MgSiPAs in Cc, (010) surface, 16.5 Å film by SCAN → VBM depth below vacuum 5.50 eV
Rb2SrSnTe4 in I-42m, no. 121, (001)-oriented surface, 11.9-Å-thick slab by r2SCAN → VBM depth below vacuum 5.25 eV
Sn2PtS5Se, neutral S vacancy (site 3 of 5) in a sheet, 27-atom cell by EV93 (remark: doubtful) → VBM depth below vacuum 5.09 eV
ordered Sn0.4Ge0.6Se0.2Te0.8 in R3m, no. 160, (11-20)-oriented surface, 8.7-Å-thick slab by HSE06 → VBM depth below vacuum 5.06 eV
Ba2TlPCl2 in P-6m2, (11-20) surface, 4.4 Å film by PBE0@PBE → VBM depth below vacuum 3.72 eV
TlCO2H in Pnna, no. 52, (001)-oriented surface, 11.7-Å-thick slab by GAM → VBM depth below vacuum 6.18 eV
YWN3 in Ama2, no. 40, (010)-oriented surface, 21.7-Å-thick slab by HSE06 → VBM depth below vacuum 5.44 eV
In2ZrSe3 in P2_1/m, no. 11, sheet, 1-layer by r2SCAN+rVV10 → VBM depth below vacuum 4.41 eV
SrYSe2F in P4/nmm, no. 129, (100)-oriented surface, 8.1-Å-thick slab by HSE03 → VBM depth below vacuum 4.94 eV
InGa3Al2P6 in C2, (100) surface, 17.6 Å film by PBEsol+D3(BJ) → VBM depth below vacuum 5.37 eV
ordered MgS0.5Se0.5 in I-42d, no. 122, (110)-oriented surface, 12.3-Å-thick slab by rSCAN → VBM depth below vacuum 6.55 eV
Cs3ClBr2 in P-3m1, (10-10) surface, 8.7 Å film by HSE06 → VBM depth below vacuum 5.67 eV
GaVO4 in Cmcm, (110) surface, 4.6 Å film by r2SCAN+rVV10 → VBM depth below vacuum 8.70 eV
BaLaNO in Pca2_1, no. 29, (100)-oriented surface, 7.4-Å-thick slab by HSE06 → VBM depth below vacuum 2.45 eV
silver orthosilicate in P4_2/n, no. 86, (001)-oriented surface, 9.3-Å-thick slab by HSE12s → VBM depth below vacuum 6.99 eV
AgCd2GaS4 in I-42m, no. 121, (100)-oriented surface, 5.7-Å-thick slab by HSE06 → VBM depth below vacuum 6.79 eV
SrSiAs2 in I-42d, no. 122, (110)-oriented surface, 12.6-Å-thick slab by PBEsol+D3(BJ) → VBM depth below vacuum 4.10 eV
Zn2In2O5 in R3m, no. 160, (11-20)-oriented surface, 6.9-Å-thick slab by HSEsol+SOC → VBM depth below vacuum 6.70 eV
V2Ru3Ge2 in R3m, no. 160, (11-20)-oriented surface, 8.3-Å-thick slab by HISS → VBM depth below vacuum 4.65 eV
La2SnI2 in P-3m1, no. 164, sheet, N = 2 layers by HSE06+D3 → VBM depth below vacuum 4.69 eV
ordered Cd0.5Hg0.5S0.5Se0.5 in Pmn2_1, no. 31, (100)-oriented surface, 10.6-Å-thick slab by HSE06 → VBM depth below vacuum 6.22 eV
In5AlAs6 in P31m, no. 157, (10-10)-oriented surface, 19.1-Å-thick slab by PBEsol → VBM depth below vacuum 4.89 eV
ordered Mg0.4Zn0.6S0.2Se0.8 in Imm2, no. 44, (100)-oriented surface, 8.0-Å-thick slab by HISS → VBM depth below vacuum 6.86 eV
EuZnSbF in P4/nmm, no. 129, (100)-oriented surface, 8.5-Å-thick slab by PBEsol → VBM depth below vacuum 2.91 eV
Zr2N2O in I4/mmm, no. 139, (101)-oriented surface, 11.3-Å-thick slab by HSE06 → VBM depth below vacuum 5.51 eV
ordered Ga0.2Al0.8N in I-4, no. 82, (100)-oriented surface, 10.4-Å-thick slab by HSEsol → VBM depth below vacuum 6.55 eV
SrTiO3 in R-3, (10-11) surface, 13.3 Å film by PBEsol+U → VBM depth below vacuum 4.39 eV; vs expt.: SrTiO3 (cubic perovskite, Pm-3m): ionisation energy = 7.5 eV ((001) face, photoelectron spectroscopy)
RbNaTlBi in R3m, no. 160, (11-20)-oriented surface, 7.9-Å-thick slab by PBEsol → VBM depth below vacuum 2.99 eV
BaSI in C2/m, no. 12, (010)-oriented surface, 6.4-Å-thick slab by HSE06 → VBM depth below vacuum 5.34 eV
Ca2CdAsBi in Cmc2_1, no. 36, (100)-oriented surface, 8.9-Å-thick slab by HISS+SOC → VBM depth below vacuum 3.82 eV
Na2CdSiSe4 in I-42m, no. 121, (100)-oriented surface, 11.2-Å-thick slab by HISS → VBM depth below vacuum 6.81 eV
beta-dinickel diphosphate, (110)-oriented surface, 5.0-Å-thick slab by vdW-DF-cx (remark: not the ground state) → VBM depth below vacuum 6.32 eV